Calculated properties

formula; space group; theory; energy of formation [eV per atom]; measured
orthorhombic Ti2Ir; Cmcm; r2SCAN; -0.8; -
orthorhombic Ag8SiTe6; Pmn21; r2SCAN+rVV10; -0.1; Ag8SiTe6 (F-43m): formation enthalpy -229.4 kJ/mol, or -0.1585 eV/atom (table lists minus the enthalpy)